| Formula | Space group | Case | Theory | Remark | Result | experimental value |
|---|---|---|---|---|---|---|
| Sr4CrTiV2O12 | Cmmm | - | r2SCAN+U | - | total magnetic moment per atom 0.0 μB/atom | - |
| FrPaO3 | Pm-3m | - | HSE06 hybrid DFT | - | computed minimum vertical gap between the valence and conduction bands 4.65 eV | - |
| rhombohedral Li6VSe4Br3 | R3, No. 146 | temperature: 300 | Boltzmann equation in the hybrid HSE06 | - | average lattice thermal conductivity at 300 K from the Boltzmann transport equation (HSE06) 2.18 W/m·K; lowest directional lattice thermal conductivity at 300 K from the Boltzmann transport equation with HSE06 2.17 W/m·K; anisotropy factor κ_lat(max)/κ_lat(min) at T = 300 K from the BTE with the HSE06 hybrid functional 1.02; mean phonon Γ/ω (HSE06, 300 K) 3.3 %; proportion of lattice thermal conductivity due to interband phonon tunnelling at 300 K (Boltzmann transport, HSE06) 7.25 % | - |
| tetragonal ZnGa2SiAs4 | I-42m, No. 121 | wavelength: 681, thickness: 600, diameter: 5, bias: 1.2, gap: HSE06, bands: hse06 | AMSET (on HSE06's bands) | - | μe in the photodiode 1543.9 cm²/(V s); mobility μp of holes in the photodiode material 315.9 cm²/(V s) | - |
| tetragonal Tl2SnTe5 | I4/mcm, No. 140 | - | r2SCAN+rVV10 | - | V/N 33 A^3/atom | - |
| orthorhombic Pd2Ga | Pnma, No. 62 | - | r2SCAN meta-GGA | - | r2SCAN square-wire resistivity ρ (w = 8 nm, T = 300 K) 22.3 micro-ohm cm | - |
| triclinic SrGe2O5 | P-1, No. 2 | - | r2SCAN meta-GGA | - | V/N 12 A^3/atom | - |
| orthorhombic YAlO3 | Pnma, No. 62 | - | r2SCAN meta-GGA | - | V/N 10 A^3/atom | YAlO3 (P63/mmc): volume = 12.34 Å³/atom (diffraction) |
| orthorhombic Al2SnO5 | Cmcm, No. 63 | - | r2SCAN meta-GGA | - | total magnetic moment per atom 0.0 μB/atom | - |
| rhombohedral K3NaSn4O6 | R3, No. 146 | wavelength: 580, thickness: 600, diameter: 10, bias: 0.5, gap: HSE06, bands: semilocal | AMSET (on r2SCAN's bands) | - | μe in the photodiode 20.2 cm²/(V s); mobility μp of holes in the photodiode material 105.7 cm²/(V s) | - |
| orthorhombic Zr2Nb2MoN6 | Amm2, No. 38 | NM calculation | r2SCAN meta-GGA | - | V/N 12 A^3/atom | - |
| PbZnO2 | Cmcm | - | Boltzmann equation in r2SCAN+rVV10 | relaxed again to a b axis 7% shorter than its try's | mean fractional phonon linewidth ⟨Γ/ω⟩ at T = 300 K from r²SCAN 5.6 % | - |
| monoclinic BaZnF4 | P21/c, No. 14 | (001) surface plane | r2SCAN meta-GGA | - | surface energy per unit area 0.5 J/m^2 | - |
| hexagonal TmZr3 | P63/mmc, No. 194 | - | r2SCAN meta-GGA | 4f levels left out | computed band-gap energy 0.0 eV | - |
| orthorhombic SrSc2S4 | Pnma, No. 62 | - | r2SCAN+rVV10 with independent particles and HSE06's gap, at 589 nm | - | birefringence Δn at 589 nm for a photon energy below the direct gap 0.101; refractive index at 589 nm (for photon energies below the direct gap) 2.69 | - |
| wurtzite AlSb | P63mc | - | r2SCAN+rVV10 | - | direction-averaged CLTE at 300 K (full QHA with r2SCAN) 4.3 ppm/°C; percentage of the positive CTE contribution offset by negative-Grüneisen modes at 300 K (r2SCAN+vdW) 30 % | AlSb (sphalerite, F-43m): linear thermal expansion coefficient = 4.9 10⁻⁶/K |